We ran PET-MAD-S 1.6 (machine-learned potential) on AsGa$_{5}$InP$_{5}$ [P3m1, #156] and found that its volume is 21.5 Å³ per atom. When the potassium indium iodide KInI$_{3}$ [R3, #146] is calculated with WC, the volume is 42.9 Å³ per atom. When In4AlAs2Sb3 [Imm2] is calculated with SOGGA, the volume is 30.5 Å³ per atom. We ran r2SCAN meta-GGA on Tb2O3 [P-3m1] (+1% biaxial strain in the (0001) plane) and found that its volume is 14.1 Å³ per atom. In experiments on unstrained Tb2O3 (C2/m), the volume is 14.19 Å³/atom (diffraction). When Mg2Hg2S3Te [R3m] is calculated with DFT (PBEsol), the volume is 26.5 Å³ per atom. When Ag$_{9}$Cu intermetallic [Pmmm, #47] is calculated with DFT (PBEsol), the volume is 16.2 Å³ per atom. We ran DFT (PBEsol) on MgHfNbAg [P4mm] and found that its volume is 18.6 Å³ per atom. We ran PET-OMat-S (machine-learned potential) on the titanium cobalt iridium antimonide Ti$_{4}$Co$_{3}$IrSb$_{4}$ [P$\bar{4}$3m, #215] and found that its volume is 17.8 Å³ per atom. We ran PET-OMat-S (machine-learned potential) on CoPt$_{3}$ intermetallic [P4/mmm, #123] and found that its volume is 14.5 Å³ per atom. In the lab, CoPt3 (Pm-3m) shows a volume of 14.06 Å³/atom (diffraction). When F$_{6}$GeMn$_{2}$ [P$\bar{3}$1m, #162] is calculated with r2SCAN meta-GGA, the volume is 13.7 Å³ per atom. When the hafnium zirconium titanium oxide HfZr$_{2}$TiO$_{8}$ [I4/mmm, #139] is calculated with DFT (PBEsol), the volume is 10.4 Å³ per atom. We ran DFT (PBEsol) on LaMnNSi [P4/nmm, #129] ([001] axis strained uniaxially by -2.4%) and found that its volume is 15.1 Å³ per atom.